{"formula": "tetragonal ordered InTe₀.₅S₀.₅", "sg": "P4/mmm", "xc": "LDA+SOC", "calculated band-gap energy [eV]": 0.00}
{"formula": "MgZn5O6", "sg": "P3m1", "xc": "BLYP", "remark": "doubtful: it includes the strain energy of another functional's geometry", "formation energy [eV atom⁻¹]": -1.86}
{"formula": "trigonal HfZrMoN₃", "sg": "P3m1", "xc": "DFT-PBE", "formation energy [eV atom⁻¹]": -1.15}
{"formula": "α-TiNBr", "case": "biaxial ε_∥ = -0.75%, (001) plane", "xc": "PBE+D3(BJ)", "remark": "doubtful", "CBM effective mass [m0]": 0.31}
{"formula": "VSnSe4", "sg": "P2/m", "case": "-4.5% uniaxial strain along [010]", "xc": "DFT (LDA)", "density of states within about 0.4 eV of the Fermi energy [states/eV per atom]": 0.542, "maximum site-projected spin moment [μ_B]": 0.758}
{"formula": "Y4AlN5", "sg": "R-3m", "xc": "PET-MAD-S 1.6 (machine-learned potential)", "G_VRH [GPa]": 90.53, "VRH Young's modulus [GPa]": 229.1, "elastic tensor component C11 [GPa]": 278.6, "elastic tensor component C12 [GPa]": 126.4, "elastic tensor component C13 [GPa]": 77.73, "elastic tensor component C33 [GPa]": 343.7}
{"formula": "vacancy-ordered double perovskite Cs2TeCl6", "sg": "Fm-3m", "xc": "revPBE", "CBM effective mass [m0]": 0.67}
{"formula": "γ-InSe", "sg": "R3m", "xc": "rev-vdW-DF2", "G_VRH [GPa]": 14.21, "VRH Young's modulus [GPa]": 36.10, "elastic tensor component C11 [GPa]": 61.64, "elastic tensor component C12 [GPa]": 19.21, "elastic tensor component C13 [GPa]": 13.25, "elastic tensor component C33 [GPa]": 33.24, "measured": "C33 = 36 GPa"}
{"formula": "Pb3SnSe4", "sg": "P4/mmm", "case": "+0.8% uniaxial strain along [110]", "xc": "PET-OMat-S (machine-learned potential)", "strain energy E_s [meV/atom]": 0.579, "axial stress under uniaxial loading (tensile positive) [GPa]": 0.788}
{"formula": "rhombohedral Zr₃CN", "sg": "R3c", "case": "biaxial ε_∥ = +1%, (10-10) plane", "xc": "DFT (LDA)", "density of states within about 0.2 eV of the Fermi energy [states/eV per atom]": 0.744, "strain energy E_s [meV/atom]": 3.126, "average in-plane normal stress (+ tensile, − compressive) [GPa]": 3.486}
{"formula": "tetragonal RbHf₂PCl₆", "sg": "P4/mmm", "xc": "PET-OMat-S (machine-learned potential)", "elastic tensor component C11 [GPa]": 95.61, "elastic tensor component C12 [GPa]": 19.33, "elastic tensor component C13 [GPa]": 18.95, "elastic tensor component C33 [GPa]": 89.35, "elastic tensor component C44 [GPa]": 0.03}
{"formula": "trigonal Al₂B₄N₃P₃", "sg": "P3m1", "xc": "hybrid DFT (HSE06)", "calculated band-gap energy [eV]": 0.00}